Computed values

Within PET-OMat-S (machine-learned potential), PbSi₄Ge₄C in No. 1 is found to have an average volume per atom of 20.8 A^3/atom.
Within HSE03+SOC, a (112̄0)-oriented TiNbMo surface in No. 156 (11.2 Å thin film) is found to have an electronic density of states near the Fermi level (within about 0.2 eV) of 0.937 states/eV per atom.
A neutral Hf-on-Zr antisite in HfZrCTe in P-3m1 (32-atom cell, from the pure elements) was studied in HSE06 (remark: doubtful: it includes the strain energy of another functional's geometry), where its formation energy equals 0.25 eV.
Within PET-OMat-S (machine-learned potential), a Si-on-Ge substitution in V₇Ge in No. 200 (1-in-4 replacement) is found to have a substitutional energy of -0.55 eV.
Within HSE06, a (110)-oriented Hf₂MnRh surface in No. 225 (4.5 Å thin film) (remark: doubtful: it includes the strain energy of another functional's geometry) is found to have a surface energy γ of 1.66 J m-2.
Within r2SCAN, a (010)-oriented LiNd₂O₃H surface in No. 71 (3.6 Å thin film) is found to have an EA of 2.35 eV.
Within MS-PBEl, a neutral vacant S site (next to 4 Mg) in ordered Mg₀.₅Cd₀.₅S in No. 160 (32-atom simulation cell) is found to have a computed widest gap in the density of states around EF of 1.365 eV and a computed HOMO-LUMO gap of 1.365 eV.
Within r2SCAN, Zr₄SiC₂ in No. 11 is found to have an electronic density of states near the Fermi level (within about 0.4 eV) of 0.455 states/eV per atom.
Within MACE-MPA-0 (machine-learned potential), a neutral vacant Si site (site 4 of 5) in Ge₄Si₅C₃ in No. 156 (48-atom cell, chemical potentials of the pure elements) (remark: doubtful: a label or description may not fit the structure that was computed) is found to have a formation energy of -0.58 eV.
a (112̄0)-oriented PdNi₆ surface in No. 166 (6.3 Å thin film) was studied in PBEsol, where its average nearest-neighbor distance equals 2.374 Å, its distance between the top and bottom atomic planes of the slab equals 5.539 Å and its minimum interatomic distance equals 2.324 Å.
A Pd-on-Pt substitution in Sc₃Pt₂Au in No. 123 (1-in-8 replacement) was studied in r²SCAN+SOC (remark: doubtful: it includes the strain energy of another functional's geometry), where its substitutional energy equals 0.63 eV.
Within PBEsol, Cd₅STeSe₃ in No. 8 (remark: doubtful: the cell and its end members may not have kept one structure) is found to have a formation energy referenced to the C2/m phases of Cd₅STe₄ and Cd₅SSe₄ of 4.516 meV/atom.
Within HSE12, CdZn₃S₂Se₂ in No. 160 is found to have a computed widest gap in the density of states around EF of 2.696 eV and a computed HOMO-LUMO gap of 2.696 eV.
Within r²SCAN+rVV10, a (001)-oriented KInS surface in No. 63 (12.0 Å thin film) is found to have a surface energy γ of 0.31 J m-2.
a (0001)-oriented samaria surface in No. 164 (11.5 Å thin film) was studied in PBEsol, where its electronic density of states near the Fermi level (within about 0.2 eV) equals 2.571 states/eV per atom, its spin polarization near the Fermi level equals 100 % and its maximum atom-resolved spin moment equals 4.963 Bohr magnetons.
A Zn-on-Ni substitution in UNiSn in No. 216 (1-in-8 replacement) was studied in LDA, where its substitutional energy equals 1.23 eV.
a (001)-oriented TlO₄Br surface in No. 62 (11.4 Å thin film) was studied in r²SCAN+rVV10, where its computed minimum direct energy gap equals 3.794 eV.
Within PBEsol, silver zinc phosphate in No. 82 is found to have an enthalpy of formation of -1.64 eV atom⁻¹.
Within r²SCAN+SOC, RuPdAs in No. 216 is found to have an electronic density of states near the Fermi level (within about 0.2 eV) of 0.448 states/eV per atom and an avg. Fermi velocity vF of 6.397 10⁵ m/s.
A Ge-on-Si substitution (9-fold site) in ZrTaIr₂Si₂ in No. 11 (1-in-8 replacement) was studied in HSE06, where its electronic density of states near the Fermi level (within about 0.4 eV) equals 0.359 states/eV per atom.
Within r2SCAN, GaAl5 in P-6m2 is found to have an average volume per atom of 16.2 A^3/atom.
An Y-on-Ca substitution in SrCaPI in No. 160 (1-in-7 replacement) was studied in WC, where its computed widest gap in the density of states around EF equals 1.463 eV and its computed HOMO-LUMO gap equals 0.000 eV.
Neutral Rh on the Ag site in Rh₂AgSe₄ in No. 141 (28-atom cell, chemical potentials of the pure elements) was studied in PET-OMat-S (machine-learned potential), where its formation energy equals 0.17 eV.
Within PBEsol, Nb substituting for Ta in TaFeGe in P63mc (1 in 12) is found to have an electronic density of states near the Fermi level (within about 0.4 eV) of 0.731 states/eV per atom, a spin polarization near the Fermi level of -36.73 %, a cell spin magnetic moment of 10.5 Bohr magnetons and a maximum atom-resolved spin moment of 0.847 Bohr magnetons.
Ba₂MgH₆ in No. 225 was studied in HSE06, where its enthalpy of formation equals -0.50 eV atom⁻¹.
Within PET-MAD-S 1.6 (machine-learned potential), Ag substituting for Hg (site 2 of 2) in BeHg3Te4 in Amm2 (1 in 12) is found to have a substitutional energy of 0.32 eV.
Within r2SCAN, an Au-on-Pd substitution (6-fold site) in LuPdAl in No. 157 (1-in-9 replacement) is found to have a substitutional energy of 0.37 eV.
Ta₃Ag₂ in No. 139 was studied in r²SCAN+SOC, where its computed bandgap energy equals 0.00 eV.
Within HISS, the (110) surface of Mn2FeAs in F-43m (6.0 Å film) is found to have a net magnetization of 2.63 μB/atom.
Se substituting for O in a sheet of Ge2O3 (1 in 18) was studied in HSE06, where its computed widest gap in the density of states around EF equals 4.275 eV and its computed HOMO-LUMO gap equals 4.275 eV.
a (100)-oriented Ba₂Ag₂CoO₂Se₂ surface in No. 139 (4.0 Å thin film) was studied in PBEsol, where its computed bandgap energy equals 0.00 eV. Measurements on bulk Ba2Ag2CoO2Se2 (I4/mmm) find a band gap of 1.49 eV (optical).
Within r2SCAN, a neutral O vacancy (site 3 of 3) in KCrC4H4O10 in C2/m (40-atom cell) is found to have a cell spin magnetic moment of 6 Bohr magnetons and a maximum atom-resolved spin moment of 2.890 Bohr magnetons.